Simulation summary

formula; space group; case; functional; result; experiment
K3Fe5F15; Pbam; -; r2SCAN+U+rVV10; mean atomic volume 13.8 Å³ per atom; K3Fe5F15 (Pba2): volume = 13.96 Å³/atom (diffraction)
Rb2CuInCl6; P-3m1; -; HSE06 hybrid DFT; calculated direct gap Eg^dir 2.86 eV; -
KLiN2; #131; -; DFT (PBE); "theoretical density 1.83 g/cm^3; E_hull (compound itself excluded from the hull) 216 meV per atom; cohesive energy of the solid 3.24 eV per atom; N(EF) 0.50 per eV per atom"; -
LaMn2NSi; #63; -; r2SCAN meta-GGA; mean atomic volume 16.0 Å³ per atom; -
CdH4O4Zn; #4; -; HSE06 hybrid DFT; calculated energy band gap 3.73 eV; -
AlCs2F6Li; #225; -; r2SCAN0; calculated energy band gap 10.74 eV; -
F2HK; #36; -; r2SCAN meta-GGA; formation energy per atom -2.42 eV per atom; F2HK (α, I4/mcm): formation enthalpy = -221.72 kcal/mol (298 K)
B4TaV3; #25; -; DFT (PBE); incompressibility 273 GPa; -
double perovskite O6Sr2TaY; -; -; DFT (PBEsol); total magnetic moment per atom 0.00 Bohr magnetons per atom; -
CoFe2Se4; #50; -; r2SCAN meta-GGA; "largest local moment 3.33 μ_B; saturation magnetisation μ_0M_s 0.00 T"; -
K3O4V; #31; -; HSE06 hybrid DFT; calculated energy band gap 5.36 eV; -
BaBe4P4Sr; #12; -; r2SCAN meta-GGA; formation energy per atom -0.85 eV per atom; -
AuBiK2; #63; -; DFT (PBE); formation energy per atom -0.44 eV per atom; -
PbLaO2(NO3); Cm; -; HSE06 hybrid DFT; calculated energy band gap 3.31 eV; -
Ca; Im-3m; -; r2SCAN meta-GGA; total magnetic moment per atom 0.00 Bohr magnetons per atom; -
GdHgIn6Pt2; #139; -; r2SCAN meta-GGA; total magnetic moment per atom 0.00 Bohr magnetons per atom; -
HfNaO3Rb; #63; -; r2SCANh; total magnetic moment per atom 0.00 Bohr magnetons per atom; -
AgGaSiTe4; I-4; -; HSE06 hybrid DFT; calculated energy band gap 1.97 eV; -
Cs2NaP; #194; -; LAK; calculated direct gap Eg^dir 0.85 eV; -
Cl2Cr; #71; -; r2SCAN+U+rVV10; "theoretical density 2.80 g/cm^3; E_hull (compound itself excluded from the hull) 61 meV per atom"; Cl2Cr (Pnnm): density = 2.9 g/cm³ (298 K)
ReRuP; P-62m; -; r2SCAN meta-GGA; "theoretical density 13.30 g/cm^3; E_hull (compound itself excluded from the hull) 120 meV per atom; cohesive energy of the solid 6.04 eV per atom; N(EF) 0.39 per eV per atom"; -
zinc-blende FLi; -; -; r2SCAN+U; formation energy per atom -3.14 eV per atom; FLi (Fm-3m): formation enthalpy = -616 kJ/mol (298.15 K)
Lu2AgRuO6; Pnnm; -; a test of r2SCAN's magnetic order (no splitting calculated); HSE06-calculated average altermagnetic (AM) splitting of opposite-spin bands 0.000 eV; -
AlAsCrO7; #2; without spin polarization; r2SCAN meta-GGA; mean atomic volume 12.3 Å³ per atom; -
CoGaOsTi; #216; -; r2SCAN meta-GGA; mean atomic volume 13.2 Å³ per atom; -
Bi25Cl27O24; #6; -; r2SCAN+rVV10; formation energy per atom -1.47 eV per atom; -
Y2NiSi2; C2/m; -; r2SCAN meta-GGA; "theoretical density 5.14 g/cm^3; cohesive energy of the solid 5.30 eV per atom; N(EF) 0.46 per eV per atom"; -
HN2P; #5; -; r2SCAN meta-GGA; formation energy per atom -0.37 eV per atom; -
Na2O13W4; #2; -; HSE06 hybrid DFT; calculated energy band gap 3.23 eV; band gap = 3.1 eV
NaPr2OsO6; P21/c; -; a test of r2SCAN's magnetic order (no splitting calculated); HSE06-calculated average altermagnetic (AM) splitting of opposite-spin bands 0.000 eV; -
MAX-phase CGaTi2; -; compare: mixture; PBE against the same mixture; formation energy from competing phases (GGA-PBE) -40 meV per atom; -
K2O; Pnma; -; r2SCAN meta-GGA; incompressibility 29 GPa; -